First-principles data

formula & symmetry & case & functional & remark & result & experiment \\
\hline
ScMo2O6 & P21/c & (010) surface & r²SCAN & - & E_surf 1.1 J/m² & - \\
BaGa₂GeSe₆ & P1 & - & HSE & - & theoretical Eg^dir 2.86 eV; theoretical E_gap with SO coupling 2.69 eV & BaGa2GeSe6 (alloy, R3): band gap 2.22 eV; BaGa2GeSe6 (trigonal, R3): band gap 2.22 eV \\
Y₂ScN₃ & P3̄m1 & - & r²SCAN & - & ion-clamped dielectric constant (r²SCAN) 9.93 & - \\
(001)-oriented LiGeTe₂ surface & P1̄ & - & r²SCAN & on (001), C next to Ge, H to Ge and Te & ΔE‡_diss from CH₄(g) (r²SCAN) 1.68 eV; DFT-r2SCAN reaction barrier for CH₄ dissociation from the adsorbed molecular precursor 1.83 eV; transition-state energy ETS for dissociative adsorption of CH₄ (r²SCAN) 1.68 eV & - \\
RbGdCdSe₃ & Cmcm & - & r2SCAN+rVV10 & - & net spin moment 0.0 μ_B/atom & - \\
Ag₂GeS₃ & Cmc2₁ & Ga_Ge & r2SCAN, against HSE06's band edges & - & donor level below the CBM 1.58 eV; trap depth of the deepest defect level, relative to the nearest band edge 0.19 eV; acceptor transition level relative to the valence band maximum 0.19 eV; classical capture barrier height in the configuration coordinate diagram 5.94 eV; acceptor PL peak energy 1.37 eV & - \\
Fe8AuSe15 & P1 & (012) surface & r²SCAN & - & E_surf 0.4 J/m² & - \\
Hf₆CN₂ & P4₂/mnm & - & r²SCAN & - & theoretical bandgap energy 0.0 eV & - \\
AgSbTe & C2/m & - & r²SCAN & - & net spin moment 0.0 μ_B/atom & - \\
TeSO₄ & Cc & - & r2SCAN+rVV10 & - & crystal density 4.29 g/cm3; E_compound − E_competing phases 88 meV/atom; cohesive energy 3.94 eV per atom & - \\
CuIrO₄ & Cmmm & - & r²SCAN & - & atomic volume 10 Å3/atom & - \\
NaLi₂Bi & Fm3̄m & - & r2SCAN+rVV10 & - & net spin moment 0.0 μ_B/atom & - \\